Computed values

In the lab, Ba1 S2 (C2/c) shows a highest zone-centre phonon of 474 cm⁻¹ (nanostructure, Raman). Ba1 S2 in C2/c, no. 15 ([100]–[010] shear strain: +4.5%) was studied in GGA-PBE (remark: without LO-TO splitting), where its top zone-centre optical mode equals 455 cm⁻¹.
Within GGA-PBE, AlIn3O6 in R-3 (R3 order with 12% unlike pairs) (remark: doubtful: it includes the strain energy of another functional's geometry) is found to have an energy relative to the R3 ordering with 50% unlike pairs of 26.02 meV per atom.
Within PBE+D3(BJ), ScSb3SeTe5 in Pm is found to have a conduction-band effective mass of 0.24 m₀.
K3W2OBr10 in I4/mmm was studied in GGA-PBEsol, where its enthalpy of formation equals -1.22 eV atom⁻¹.
In5 N6 Y1 in C2/m, no. 12 was studied in PET-OMat-S (machine-learned potential), where its Voigt–Reuss–Hill shear modulus equals 87.55 GPa, its Young's modulus E in the Hill approximation equals 223.2 GPa, its VRH Poisson's ratio equals 0.275, its polycrystalline longitudinal sound velocity equals 6.032 km/s, its speed of sound (shear waves, polycrystal) equals 3.363 km/s and its Θ_D (elastic) equals 469.9 K.
A nanosheet of F2 Mn1 was studied in GGA-PBE, where its minimum optical phonon frequency ω_min at the Γ point (imaginary modes negative) equals 230.9 cm⁻¹.
Hf1 S1 Se1 in P-3m1, no. 164 (P-3m1 atomic arrangement with 38% mixed pairs) was studied in PET-MAD-S 1.6+D3(BJ) (machine-learned potential), where its atomic volume equals 23.7 Å³/atom.
Within PBE+D3, BeCl2 in Fm-3m is found to have a ΔE relative to Ibam of 1092 meV per atom.
Within r²SCAN, a nanosheet of Hf3 S4 Se2 (isotropic in-plane strain of +0.75%) (remark: doubtful) is found to have a conduction-band effective mass of 0.45 m₀.
A nanosheet of Ge1 Se1 was studied in r²SCAN, where its VBM depth below vacuum equals 4.64 eV.
Within GGA-PBEsol, Mg2 S1 Te1 in P3m1, no. 156 is found to have a minimum optical phonon frequency ω_min at the Γ point (imaginary modes negative) of 60.12 cm⁻¹.
Br2 Cu2 Te1 in Pmmm, no. 47 was studied in rev-vdW-DF2, where its enthalpy of formation equals -0.24 eV atom⁻¹.
Co7 Pd6 Pt1 in P4/mmm, no. 123 was studied in PW91, where its mean density of states in a window of roughly ±0.4 eV centred on E_F equals 1.204 states/eV per atom, its electron spin polarization in an energy window around E_F equals -75.52 % and its maximum site-projected spin moment equals 1.927 μB.
Cl1 N1 V1 in Cmmm, no. 65 was studied in DFT-LDA (remark: doubtful: it includes the strain energy of another functional's geometry), where its enthalpy of formation equals -1.19 eV atom⁻¹.
Co3 N1 Pb1 in Pm-3m, no. 221 was studied in revPBE, where its mean density of states in a window of roughly ±0.2 eV centred on E_F equals 0.674 states/eV per atom, its electron spin polarization in an energy window around E_F equals -32.87 % and its maximum site-projected spin moment equals 1.206 μB.
Within GGA-PBE, a sheet of ZrMoSe4 (+1% uniaxial strain in its plane, at right angles to a shortest lattice vector) (remark: doubtful: the cell may not be fully relaxed) is found to have a mean density of states in a window of roughly ±0.2 eV centred on E_F of 0.551 states/eV per atom.
Within DFT-LDA, Cd1 Mg1 Te2 in P3m1, no. 156 (+3% [11-20] uniaxial strain, lateral dimensions fixed) (remark: doubtful) is found to have an energy difference ΔE with respect to the unstrained lattice of 5.196 meV per atom.
Co1 Pd1 Pt1 Zn1 in Pmm2, no. 25 (biaxially strained by -2% in the (100) plane) was studied in SevenNet-l3i5 (machine-learned potential), where its energy difference ΔE with respect to the unstrained lattice equals 8.129 meV per atom and its half-trace of the in-plane stress tensor (compression negative) equals -4.622 GPa.
Mo1 N2 Zr1 in P-3m1, no. 164 was studied in DFT-LDA, where its average v_F equals 3.372 10⁵ m/s.
C1 Hf1 N1 W1 in P3m1, no. 156 was studied in PET-OMat-S (machine-learned potential), where its minimum optical phonon frequency ω_min at the Γ point (imaginary modes negative) equals 129.4 cm⁻¹.
Within DFT-LDA, O2 Sn1 Sr1 in P4mm, no. 99 is found to have an enthalpy of formation of -2.32 eV atom⁻¹.
Within DFT-LDA, Na1 S1 Se1 Ti1 in Pmm2, no. 25 (biaxially strained by +1% in the (001) plane) is found to have a theoretical energy gap of 0.00 eV.
Within r²SCAN, Cd5S2SeTe2 in R3m (-2.25% uniaxial strain along [0001], other dimensions held) is found to have an average distance from each atom to its closest neighbor of 2.606 angstrom, a shortest Cd nearest-neighbour distance of 2.517 angstrom and a longest center-to-vertex distance in the Cd coordination polyhedron of 2.806 angstrom.
Within GGA-PBEsol, F6 Rb2 Ti1 in P-3m1, no. 164 is found to have an atomic volume of 15.9 Å³/atom.
As1 Co2 Cu2 Sb1 in P4mm, no. 99 (uniaxially strained by -0.75% along [110]) was studied in GGA-PBE, where its magnetization M equals 0.07 μB/atom.
Al1 Mn3 in Fm-3m, no. 225 was studied in PET-OMat-S (machine-learned potential) (remark: not the ground state), where its Voigt–Reuss–Hill shear modulus equals 83.33 GPa, its Young's modulus E in the Hill approximation equals 205.6 GPa, its C11 equals 198.1 GPa, its C12 equals 94.06 GPa, its C44 equals 114.3 GPa and its VRH Poisson's ratio equals 0.234.
Within GGA-PBE, Co2 Ni1 Pt1 Si4 in Pm, no. 6 (at a pressure of 3 GPa) is found to have an atomic volume of 12.6 Å³/atom.
A sheet of Bi2S3 was studied in r²SCAN, where its mean in-plane stiffness (2D Young's modulus) equals 34.06 N/m.
C2 N3 Ta5 in R-3m, no. 166 was studied in PET-OMat-S (machine-learned potential), where its atomic volume equals 11.0 Å³/atom.
Within GGA-PBE, As3 Ga1 In2 in Imm2, no. 44 (biaxially strained by -1% in the (001) plane) (remark: without LO-TO splitting) is found to have a top zone-centre optical mode of 244 cm⁻¹.
Experiment gives unstrained GaP (F-43m) an electronic permittivity of 9.2 (single crystal). Experiment gives unstrained GaP (zincblende, F-43m) a refractive index of 3.45 (298 K). wurtzite GaP (+1.5% [1-100] uniaxial strain, lateral dimensions fixed) was studied in GGA-PBEsol (remark: doubtful), where its mean clamped-ion dielectric constant equals 10.46 and its long-wavelength refractive index n_∞ averaged over polarisation directions equals 3.235.
Within rev-vdW-DF2, WPBr in P-6m2 is found to have a theoretical energy gap of 0.00 eV.